Computed values

At the B3LYP level, NaLaTi2O6 (P4/mmm, No. 123) (10 GPa) shows a calculated lowest direct band-gap energy E_dir of 4.022 eV.
According to HSE06 hybrid DFT, ordered Mg0.5Zn0.5O (I-42d, No. 122) (under biaxial strain of -0.75% in the (001) plane) has a calculated lowest direct band-gap energy E_dir of 3.766 eV. In the lab, Mg0.5Zn0.5O (alloy, P63mc) shows a band gap of 4.5 eV (film).
According to GW (G0W0@r2SCAN), CsK2Cl3 (P-3m1, No. 164) has a calculated lowest direct band-gap energy E_dir of 8.045 eV.
At the GW (G0W0@HSE06) level, NaBiCl6 (R-3m) shows a calculated lowest direct band-gap energy E_dir of 3.435 eV.
At the HSE06 hybrid DFT level, CaHfNb2O8 (I-4m2) shows a calculated lowest direct band-gap energy E_dir of 5.017 eV and a median optical excitation energy of 9.969 eV.
According to HSE06 hybrid DFT, Ga4NP2As (Cm, No. 8) has a calculated lowest direct band-gap energy E_dir of 0.459 eV.
According to HSE06+D3, C8H16N2O8S2 (P-1, No. 2) (-0.5% uniaxial strain parallel to [001]) has a calculated lowest direct band-gap energy E_dir of 4.804 eV.
According to DFT (PBEsol), FrKGaAgCl6 (F-43m, No. 216) has a calculated lowest direct band-gap energy E_dir of 0.708 eV.